DFT results

Hf3NbC4 (P4/mmm, tetragonal); DFT-PBEsol; V/N 12 Å³ per atom
BaCaMo4O8 (Amm2, orthorhombic), under uniaxial strain of +2.4% in the [001] direction; r²SCAN+SOC; computed bandgap energy 0.0 eV
NaCaP (F-43m); LDA (VWN) (remark: doubtful); orientationally averaged effective hole mass (harmonic average) 3.352 m0
copper indium oxide (R-3m, rhombohedral), using the CuTlO2 cell parameters; PET-OMat-S (machine-learned potential) (remark: without LO-TO splitting); maximum zone-center phonon frequency (no LO-TO splitting) 537 cm⁻¹; vs expt.: unstrained CuInO2 (3-layer polytype, R-3m): highest zone-centre phonon = 678 cm⁻¹ (powder, Raman)
SbAl3As4 (P3m1); rev-vdW-DF2; V/N 26 Å³ per atom
TiO2 (P21/c); DFT-HSE06; V/N 24 Å³ per atom; vs expt.: TiO2 (P42/mnm): volume = 10.38 Å³/atom (diffraction)
IrNiSi2 (Pmm2, orthorhombic); vdW-DF2; V/N 14 Å³ per atom
ordered InSe0.5S0.5 (Pmn2_1, orthorhombic); DFT (LDA) (remark: doubtful: it relaxed to a cell whose proportions differ from the given one's by over 8%); heat of formation -0.6 eV per atom